Simulation summary

Task: estimate the PBEsol result for rutile titanium dioxide (+1% biaxial strain in the (001) plane).
Answer: strain energy per atom 2.322 meV atom⁻¹ and average in-plane normal stress (+ tensile, − compressive) 3.538 GPa

Q: What does PET-OMAD-S (machine-learned potential) give for SiGe (P3m1) (+0.8% biaxial strain in the (0001) plane) (remark: without LO-TO splitting)?
A: The highest-frequency Γ mode without LO–TO splitting is 467 1/cm.
In experiments on Si0.5Ge0.5 (diamond-type random alloy, Fd-3m), the highest zone-centre phonon is 490 cm⁻¹ (film, 300 K, Raman scattering).

Q: What does PBE give for ordered In<sub>1.5</sub>Ga<sub>0.5</sub>O<sub>3</sub> (R3, #146) (+2.4% shear strain between [0001] and [11-20])?
A: The average nearest-neighbour interatomic distance is 2.072 Å, the shortest In nearest-neighbour distance is 2.124 Å and the longest In bond length in the first coordination shell is 2.330 Å.

Q: What does MACE-MPA-0 (machine-learned potential) give for Ta<sub>2</sub>YLaO<sub>8</sub> (P2, #3) (+1.5% shear strain between [010] and [100])?
A: The strain energy per atom is 0.539 meV atom⁻¹ and the shear stress τ is 0.857 GPa.

Q: What does LDA give for Cu (copper) (+0.8% uniaxial strain along [111])?
A: The DOS within ~0.2 eV of E<sub>F</sub> is 0.287 states/eV per atom, the Fermi velocity averaged over the Fermi surface is 11.20 10⁵ m/s, the strain energy per atom is 0.377 meV atom⁻¹ and the uniaxial stress (+ tensile, − compressive) is 1.688 GPa.

Task: estimate the PBEsol result for Sn<sub>3</sub>NbS<sub>6</sub>Se<sub>2</sub> (Cm, #8).
Answer: volume 23.6 Å³/atom

Task: estimate the PW91 result for CsCl-type LiAg (Pm-3m).
Answer: formation energy from the elements -0.25 eV/atom

Q: What does mBJ give for LiGeNO (Pca2<sub>1</sub>, #29)?
A: The hole eff. mass (directional harmonic avg.) is 1.087 m₀.